First-principles data

## Ag4TiTe4 (space group I-42m, #121)
r²SCAN+rVV10 results
calculated min. direct gap: 1.326 eV

## Be2Zn3S4Se (space group I-4m2, #119)
AM05 results
calculated min. direct gap: 2.797 eV

## BaMg2S3 (space group P-3m1, #164)
PBE0 results
calculated min. direct gap: 3.751 eV

## CsZn4P3 (space group R-3m, #166)
HSE06 results
calculated min. direct gap: 1.295 eV

## Ga2PAs (space group P3m1, #156), ε_biax = +0.5% in the (0001) plane
EV93 results
calculated min. direct gap: 1.242 eV
experiment: GaP0.5As0.5 (alloy, F-43m): smallest direct gap = 2.04 eV (polycrystal, 1e+17 carriers per cm³, 300 K, electroreflectance)

## InAl3As4 (space group I-42m), on the lattice of InAl3P4
TASK results
calculated min. direct gap: 2.371 eV

## SnSi3 (space group P-4m2, #115), under an applied pressure of 2 GPa
HSE12 results
calculated min. direct gap: 1.216 eV

## Sn2TiS3Se3 (space group P3m1, #156), under an applied pressure of 1 GPa
OFR2 results
calculated min. direct gap: 0.475 eV

## Al6PAs4Sb (space group P3m1, #156), at the lattice parameters of Ga6PAs4Sb
HSE06 results
calculated min. direct gap: 1.273 eV

## InAl2P3 (space group P3m1, #156)
mBJ+SOC results
calculated min. direct gap: 2.662 eV

## BaSiP2O8 (space group C2/m, #12), under an applied pressure of 3 GPa
HSE06 results
calculated min. direct gap: 7.657 eV

## ScGaAlN3 (space group Imm2), at 7.5 GPa
PBEsol results
calculated min. direct gap: 2.039 eV

## HgPb4S5 (space group R-3m, #166)
HSE06 results
calculated min. direct gap: 1.014 eV
hole conductivity effective mass (directional harmonic mean): 0.318 m_0

## LaPdSb (space group F-43m, #216)
AM05 results
calculated min. direct gap: 1.047 eV

## Ca3Ti2O7 (space group I4/mmm)
HSE06 results
calculated min. direct gap: 3.871 eV
experiment: Ca3Ti2O7 (Cmc21): band gap = 3.94 eV (single crystal, 300 K, optical absorption)

## Ba3SrZn2As2Sb2 (space group Pm)
HSE12s results
calculated min. direct gap: 0.990 eV

## Mg3ZnO4 (space group P4/nmm), -1.5% biaxial strain in the (001) plane
HSE06 results
calculated min. direct gap: 5.437 eV

## SrLaAgSe3 (space group Cmcm)
r2SCAN results
calculated min. direct gap: 2.197 eV

## K2CdBr2Cl2 (space group C2/m), -0.75% biaxial strain in the (001) plane
DD-r²SCANH results
calculated min. direct gap: 6.608 eV

## Sc2In2Ga3N7 (space group R3m, #160), at the lattice parameters of Sc2In2Al3N7
optPBE-vdW results
calculated min. direct gap: 1.112 eV

## SrMg2P2O8 (space group R-3, #148), at the lattice parameters of BaMg2P2O8
LDA results
calculated min. direct gap: 5.034 eV

## InAlPAs (space group P2221, #17)
LAK results
calculated min. direct gap: 2.015 eV

## BaBeSnO4 (space group Cm, #8)
CAM-B3LYP results
calculated min. direct gap: 7.588 eV

## CaWO4 (space group I41/a, #88)
DD-r²SCANH+SOC results
calculated min. direct gap: 6.988 eV

## HfZr2TiO8 (space group Pm, #6)
HSE06 results
calculated min. direct gap: 5.181 eV

## Mg2Cd2HgTe5 (space group Imm2, #44), (100) plane strained biaxially by +1.6%, remaining dimensions unchanged
ωB97X results
remark: doubtful: the k-mesh, or the interpolation on it, may be too coarse
calculated min. direct gap: 6.139 eV

## AgCNS (space group Pnnm), -0.75% biaxial strain in the (001) plane
r2SCAN results
calculated min. direct gap: 2.723 eV

## Tl3VSe4 (space group I-43m, #217)
LDA results
calculated min. direct gap: 1.577 eV

## Cd2Zn2S3Se (space group Cmm2), +1.2% uniaxial strain along [010]
r²SCAN0 results
calculated min. direct gap: 3.162 eV

## AgCuMgSnTe4 (space group I-4, #82), +2% axial strain in the [001] direction
HSE06 results
calculated min. direct gap: 0.863 eV
strain energy: 1.144 meV/atom
tension-positive uniaxial stress: 0.592 GPa

## Ca3La4O9 (space group R32, #155)
HSE06 results
calculated min. direct gap: 4.827 eV

## CaB2SiS6 (space group P1)
GW (G0W0@HSE06) results
calculated min. direct gap: 4.533 eV